DFT results

[HSE06@PBE] LiN3Si2 (space group Cmc21): calculated bandgap energy = 6.55 eV [observed: optical gap 6.4 eV (the energy of exciton creation, at an unstated temperature, by diffuse reflectance)]
[MS2] face-centered cubic Zr: density of states N(E) averaged over approximately E_F ± 0.2 eV = 1.477 states/eV per atom, mean Fermi velocity ⟨v_F⟩ = 4.756 10⁵ m/s
[PET-OMAD-S+D3(BJ) (machine-learned potential)] SeZn (space group I-4m2): volume = 21.7 A^3/atom [observed: SeZn (F-43m): volume 22.55 Å³/atom (diffraction)]
[optB86b-vdW] CNZr4 (space group Cmmm), (100)-oriented surface, d_slab = 7.6 Å: work function φ = 3.63 eV
[LDA] TaWCo6 (space group P-6m2): density of states N(E) averaged over approximately E_F ± 0.4 eV = 0.927 states/eV per atom
[LDA] SrZn2Si2 (space group Imm2), (010) surface, 6.6 Å film (remark: doubtful: it includes the strain energy of another functional's geometry): surface energy σ = 0.91 J m-2
[LDA] Ga3P3H2 (space group R3m), sheet, 2 layers: cleaving energy = 0.31 J m-2
[mBJ] HfO8Si2Sn (space group Imm2): electron effective mass m* = 0.41 m₀
[PBEsol] MgIn2S4 (space group Fd-3m): crystallographic density D_x = 4.080 g/cm^3, average nearest-neighbor distance = 2.507 Å, unit-cell parameter a = 10.76 Å, mean Mg–neighbor distance (4 nearest neighbors) = 2.464 Å [observed: density 4.132 g/cm³ (spinel, X-ray density), a = 10.708 Å (spinel, inverse spinel)]
[revTPSS] hP12-B2W, neutral vacant boron site (site 2 of 3), 48-atom host supercell, B-rich regime (remark: doubtful: it includes the strain energy of another functional's geometry): E_form = -0.25 eV
[PBE+D3] ordered Ba0.25Sr0.75S (space group Pm-3m) (remark: doubtful): hole effective mass (harmonic mean over directions) = 0.558 m₀, G_H = 31.05 GPa, Young's modulus (Voigt–Reuss–Hill average) = 77.32 GPa, maximum phonon frequency at Γ (simulation cell) = 225.4 1/cm, enthalpy of mixing ΔH_mix from the Fm-3m end members SrS and BaS = -79.92 meV per atom, ν_VRH = 0.245
[PET-OMat-S (machine-learned potential)] ordered Si0.5Ge2.5N4 (space group I-4): G_H = 107.8 GPa, Young's modulus (Voigt–Reuss–Hill average) = 272.7 GPa, maximum phonon frequency at Γ (simulation cell) = 841.7 1/cm, enthalpy of mixing ΔH_mix from the I-43d end members Ge3N4 and Si3N4 = 3.270 meV per atom
[r2SCAN] Pb6S5Se (space group C2/m), (010)-oriented surface, d_slab = 18.9 Å (remark: doubtful: it includes the strain energy of another functional's geometry): surface energy σ = 0.46 J m-2
[PBE+D3(BJ)] Cd2MgO6Zn3 (space group C2): hole effective mass (harmonic mean over directions) = 0.450 m₀, G_H = 27.37 GPa, Young's modulus (Voigt–Reuss–Hill average) = 76.24 GPa, maximum phonon frequency at Γ (simulation cell) = 538.5 1/cm, ν_VRH = 0.393, longitudinal acoustic velocity (polycrystalline average) = 5.281 km s⁻¹
[PBE] GeHf3N8Sn2 (space group Pm): crystallographic density D_x = 7.156 g/cm^3, average nearest-neighbor distance = 2.007 Å, unit-cell parameter a = 8.255 Å, unit-cell edge length b = 3.449 Å, c lattice constant = 8.813 Å, β angle of the conventional unit cell = 117.7 degrees
[PBE+D3(BJ)] Br2N2NbSc (space group Pmm2), nanosheet, 1L: calculated bandgap energy = 0.86 eV
[RPBE] cubic perovskite O3SrZr: volume = 14.8 A^3/atom [observed: O3SrZr (Pnma): volume 13.79 Å³/atom (diffraction)]
[PBE] CoNiAl2 (space group P4/mmm), (110) surface, 6.1 Å film: magnetic moment = 0.05 Bohr magnetons per atom
[HSE06] ordered Sn0.75Ge0.25C, nanosheet: IP = 5.00 eV
[MEAM (force field)] FeNi3 (space group I4/mmm), (100)-oriented surface, d_slab = 5.2 Å: surface energy σ = 2.13 J m-2
[PBE] CdHgSTe (space group R3m), (11-20)-oriented surface, d_slab = 4.4 Å: calculated minimum direct band gap = 1.707 eV
[LDA] BC8 Ge, neutral germanium vacancy, 32-atom host supercell, chemical potentials taken from the elemental phases (remark: doubtful: it includes the strain energy of another functional's geometry): E_form = 1.26 eV [observed: Ge (diamond cubic, Fd-3m): vacancy formation energy 2 eV (approximate, charged vacancies, quenching)]
[r2SCAN] CsRbNi2Cl6 (space group P-6m2), neutral Cl vacancy (site 1 of 2), 30-atom cell, from the pure elements: E_form = 2.70 eV
[PBE+D3(BJ)] TaWSSe3 (space group P3m1), neutral Se vacancy (site 2 of 3), 24-atom cell: density of states N(E) averaged over approximately E_F ± 0.4 eV = 0.431 states/eV per atom